Benchmark for NiPtF6 (R-3)

### Curie temperature
| source | value | notes |
|---|---|---|
| r²SCAN+U | 11 K | calculated |
| HSE06 fit to orders, Monte Carlo, by the fit to orders in HSE06 | 7 K | calculated |
| lab | 8 K | - |

### Curie-Weiss temperature
| source | value | notes |
|---|---|---|
| r²SCAN+U | 12 K | calculated |
| lab | 4 K | LiSbF6 type |

### Lattice constant c
| source | value | notes |
|---|---|---|
| HSE06 | 13.62 Å | calculated |
| LDA | 13.45 Å | calculated |
| r²SCAN | 13.64 Å | calculated |
| PBEsol | 13.57 Å | calculated |
| PBE | 13.72 Å | calculated |
| lab | 13.69 Å | LiSbF6 type, powder |
| lab | 13.756 Å | single crystal, X-ray diffraction |